DFT results

compound & symmetry & case & measured & method & result \\
\hline
rhombohedral ordered Ge$_{0.2}$Si$_{0.8}$C & R3m, #160 & pressurized to 6 GPa & - & LDA & density of states within about 0.2 eV of the Fermi level 0.158 states/eV per atom \\
β-silicon nitride & P6$_3$/m, #176 & - & electronic permittivity = 4 & GGA-PBE & mean electronic relative permittivity 4.251 \\
tetragonal aluminium niobate & P$\bar{4}$2$_1$m, #113 & - & - & GGA-PBEsol & computed band gap 2.68 eV \\
monoclinic Zr$_4$PtZn & C2/m, #12 & +1% axial strain in the [100] direction & - & PET-OMat-S (machine-learned potential) & energy relative to the unstrained cell 0.350 meV/atom; uniaxial stress, positive in tension 0.543 GPa \\